Computed values

Formula & Symmetry & System & Theory & Remark & Result & lab value \\
\hline
chromium tantalate & Cmmm & - & DFT (PBEsol) & - & a 6.453 angstrom; b-axis length 6.557 angstrom; cell length c 3.040 angstrom; crystal density 7.667 g/cm^3; mean nearest-neighbour distance 1.975 angstrom; separation of the closest pair of atoms 1.971 angstrom & - \\
Al1 B2 N3 & Cmc2$_1$ & - & MACE-MPA-0+D3(BJ) (machine-learned potential) & - & ΔE$_{mix}$ vs. P63mc AlN and P63mc BN 193.0 meV atom⁻¹ & - \\
Al1 As4 B3 & P$\bar{4}$3m & - & r2SCAN meta-GGA & doubtful: it includes the strain energy of another functional's geometry & heat of formation -0.02 eV/atom & - \\
Ba2 Nb1 O6 Sn1 & P4/mmm & neutral missing Ba atom ($\mathrm{v_{Ba}}$), pure-element reservoirs, 30-atom supercell & optB88-vdW & - & defect formation enthalpy ΔH$_f$ 4.46 eV & - \\
lautite (CuAsS) & - & substitutional Zn on the Cu site ($\mathrm{Zn_{Cu}}$), doped with 12.5% zinc & LAK & - & electronic DOS in a window of about ±0.4 eV centered on the Fermi energy 0.098 states/eV per atom & - \\
Al3 Ga2 N6 Sc1 & C2/m & - & MACE-MPA-0+D3(BJ) (machine-learned potential) & - & heat of formation -1.08 eV/atom & - \\
δ-AuSn & P63/mmc & - & DFT (PBEsol) & - & volume 22.6 Å^3/atom & volume 22.35 Å³/atom (diffraction) \\
Co2 Ni1 Si6(100) & Immm & 3.8-Å-thick slab & WC & doubtful: it includes the strain energy of another functional's geometry & surface energy 1.84 J m⁻² & - \\
alpha-quartz germanium dioxide(0001) & P3$_2$21 & 5.8-Å-thick slab & HSE06@PBE & - & calculated VBM–CBM gap 3.78 eV & bulk GeO2 (hexagonal, quartz type, P3121): band gap 6.6 eV \\
aluminum sulfide(0001) & R$\bar{3}$c & 8.2-Å-thick slab & WC & - & ionization potential (IP) 7.30 eV & - \\
tungsten disulfide & - & free-standing 2D crystal & optB86b-vdW & - & ionization potential (IP) 5.91 eV & - \\
TiSnS2Te2 & P3m1 & Bi substituting for Sn, 1 in 4 & optB88-vdW & - & electronic DOS in a window of about ±0.4 eV centered on the Fermi energy 0.398 states/eV per atom & - \\
ordered Ta$_{0.5}$Nb$_{0.5}$C & P$\bar{6}$ & - & PET-OMat-S (machine-learned potential) & doubtful: the cell's symmetry or starting geometry may have kept it from a lower structure & arithmetic mean of the Voigt and Reuss shear moduli 123.3 GPa; Young's modulus (Voigt–Reuss–Hill average) 318.0 GPa; c$_{11}$ 382.4 GPa; c$_{12}$ 191.8 GPa; c$_{13}$ 138.1 GPa; c$_{33}$ 586.9 GPa & - \\
Hf2CN & R-3m & (11-20) surface, 6.4 Å film & r2SCAN meta-GGA & - & workfunction 3.34 eV & - \\
ordered GeSe$_{0.5}$Te$_{0.5}$ & P3m1 & substitutional Al on the Ge site ($\mathrm{Al_{Ge}}$) (site 6 of 6), 1 of 18 replaced & r2SCAN meta-GGA & - & a 4.079 angstrom; cell length c 21.22 angstrom; ⟨d$_{NN}$⟩ (dopant site, 6-fold coordination) 2.764 angstrom; atomic volume change ΔΩ/Ω$_0$ -0.900 % & - \\
ordered Ge$_{2.5}$Si$_{0.5}$N$_4$ & Pm & - & r²SCANh & - & calculated largest eigenvalue gap in the neighborhood of the Fermi level 3.914 eV; calculated E$_{gap}$ (HOMO-LUMO) 3.914 eV & - \\